trigonal Ba3Ga3Si2SbO14 [P321, no. 150]; TASK; median energy of the optical transitions 13.10 eV
tetragonal CrZr2NbN4 [I-4m2, no. 119], spins alternating (110) planes; HSE; largest spin moment on one atom 2.989 μB
tetragonal Yb2Eu2Bi2O [I4/mmm, no. 139]; rMS-RPBEl (remark: doubtful: the average over energy may be far from the value at the Fermi level itself, and can even change the other way); density of states within about 0.2 eV of the Fermi level 0.860 states/eV per atom
Hf4ZrRh [P4/mmm], -1% uniaxial strain along [001]; LDA; density of states within about 0.2 eV of the Fermi level 1.046 states/eV per atom
orthorhombic Hf3PN [Cmcm, no. 63]; r²SCAN; elastic Debye temperature 409.5 K
orthorhombic ZrPb [Cmcm, no. 63]; HSE; calculated band gap 0.0 eV
cubic TaRu2In [Fm-3m, no. 225], +4.5% shear strain between [110] and [001]; r²SCAN; energy relative to the unstrained cell 13.05 meV/atom; shear stress 5.824 GPa
trigonal Ga4N2PAs [P3m1, no. 156]; MACE-MPA-0 (machine-learned potential); formation energy -0.2 eV/atom
tetragonal Ti2CoCu [P4/mmm, no. 123], on the lattice of Ti2CoAu; v2-sregTM; density of states within about 0.2 eV of the Fermi level 1.281 states/eV per atom; mean Fermi velocity 2.255 10⁵ m/s; spin polarisation near the Fermi level 23.10 %; largest spin moment on one atom 1.200 μB
hexagonal tungsten mononitride [P-6m2, no. 187]; rev-vdW-DF2; volume 10 Å³/atom; vs experimental value: volume = 10.23 Å³/atom (diffraction)
carbon dioxide-III [Cmce, no. 64]; BEEF-vdW; mean electron effective mass 0.73 m_e
La2Cu3ZnSn4 [P-4m2], +0.75% biaxial strain in the (001) plane; mBEEF; density of states within about 0.2 eV of the Fermi level 0.283 states/eV per atom
hexagonal lithium peroxide [P63/mmc, no. 194], -3% biaxial strain in the (10-10) plane; PET-MAD-S 1.6 (machine-learned potential); energy relative to the unstrained cell 9.318 meV/atom; mean in-plane stress, positive in tension -6.726 GPa
monoclinic CdGe2O2Cl2 [C2/m, no. 12]; r2SCAN+rVV10; formation energy -1.2 eV/atom
triclinic C4N5S3 [P-1, no. 2], at 4 GPa; HSE06+D3(BJ); density of states within about 0.4 eV of the Fermi level 0.116 states/eV per atom
Mg2ZnO3 [P21/m]; r2SCAN0; calculated smallest direct gap 5.605 eV
orthorhombic MgAg2GeSe4 [Fmm2, no. 42]; r²SCAN; volume 26 Å³/atom
Au2In2SnSb [R3m]; GGA-PBEsol; bulk modulus 76 GPa
rhombohedral BeZn4S5 [R3m, no. 160]; PET-OMat-S (machine-learned potential); lowest optical phonon at the zone centre (negative if imaginary) 52.31 cm⁻¹
Ta2MoOs [Fm-3m], +3% biaxial strain in the (111) plane; BEEF-vdW; calculated band gap 0.0 eV
orthorhombic Fe2CoNiB4 [Amm2, no. 38]; GGA-PBEsol; lattice constant a 6.013 Å; lattice constant b 2.830 Å; lattice constant c 7.228 Å; density 7.361 g/cm³; mean distance to the nearest neighbour 1.953 Å; shortest distance from B to its first shell of neighbours 1.823 Å
rhombohedral HfSnPtSe6 [R3, no. 146]; r2SCAN+rVV10; mean electron effective mass 1.18 m_e
triclinic CsTlIn2ICl3 [P1, no. 1], P1 order with 45% unlike pairs; r²SCAN; density 4.508 g/cm³; mean distance to the nearest neighbour 2.949 Å; lattice constant a 8.654 Å; lattice constant b 8.736 Å; lattice constant c 8.837 Å
triclinic C6H10N22O4 [P-1, no. 2], at 3 GPa; rVV10; lowest optical phonon at the zone centre (negative if imaginary) 65.17 cm⁻¹